First-principles data

With TPSS, we obtain for anatase-type ZrO2 (I41/amd) a calculated band gap of 4.0 eV. Experiment gives ZrO2 (P21/c) a band gap of 5.5 eV. With PBEsol, we obtain for the (110) surface of zinc-blende ZnSe (F-43m) (6.0 Å film) an electron affinity of 3.7 eV. In experiments on it, the electron affinity is 4.12 eV ((110) face, photoemission ionisation energy minus band gap). Calculations on SnSiO4 (C2221) with PBE+D3(BJ) (remark: doubtful: it relaxed to a cell whose proportions differ from the given one's by over 8%) yield a formation energy of -2.0 eV per atom. Calculations on the NbIrSi(100) surface (Pnma) (12.8 Å film) with PBEsol yield a surface energy of 3.3 J/m². With r2SCAN, we obtain for Ge substituting for N (site 6 of 6) in In2GaAl3N6 (P3m1) (1 in 18) a lattice constant a of 3.300 Å, a lattice constant c of 16.27 Å, a mean distance from the doped site to its 4 nearest neighbours of 2.417 Å and a change in volume per atom of 4.604 %. With PBE, we obtain for C substituting for N (site 6 of 6) in InGa5N6 (Pm) (16.7% C) a calculated widest gap near the Fermi level of 0.378 eV and a calculated gap between filled and empty levels of 0.000 eV. With HSE06, we obtain for MgSeO (R3) a calculated widest gap near the Fermi level of 2.447 eV and a calculated gap between filled and empty levels of 2.447 eV. With PBE, we obtain for PbCdTe2 (R-3m) an elastic constant C44 of 19.88 GPa. With PBEsol, we obtain for the rutile TiO2(100) surface (4.6 Å film) an ionization potential of 8.0 eV. Experiment gives TiO2 (P42/mnm) an ionisation energy of 7.67 eV (single crystal, (110) face, UPS work function plus XPS valence-band edge). With SevenNet-0 (machine-learned potential), we obtain for Cs2PbCdBr3Cl3 (Pmmm) a formation energy of -1.5 eV per atom. Calculations on a neutral Te-site vacancy in Cd3Se2Te (Cmc21) (36-atom cell) with r2SCAN yield a calculated widest gap near the Fermi level of 1.544 eV and a calculated gap between filled and empty levels of 1.544 eV. Calculations on the (010) surface of cotunnite-type CaH2 (Pnma) (5.3 Å film) with HSE06 yield a calculated smallest direct gap of 4.054 eV. Calculations on a nanosheet of Au2SO4 (Fddd) (1 layer) with HSE06 yield an electron affinity of 3.4 eV. With PBEsol, we obtain for the (11-20) surface of CdHgS2 (R3m) (8.4 Å film) an ionization potential of 5.8 eV. With LDA, we obtain for the TaVC2(110) surface (P4/mmm) (10.8 Å film) (remark: doubtful: it includes the strain energy of another functional's geometry) a surface energy of 1.8 J/m². Calculations on the TiPdGe(10-10) surface (P-62m) (9.6 Å film) with PBEsol yield a density of states within about 0.2 eV of the Fermi level of 0.888 states/eV per atom.